Formula  Symmetry  Method  Atomic volume [Å³ per atom]  observed
zinc-blende InP  F-43m  GGA-PBEsol  25  volume 25.27 Å³/atom (diffraction)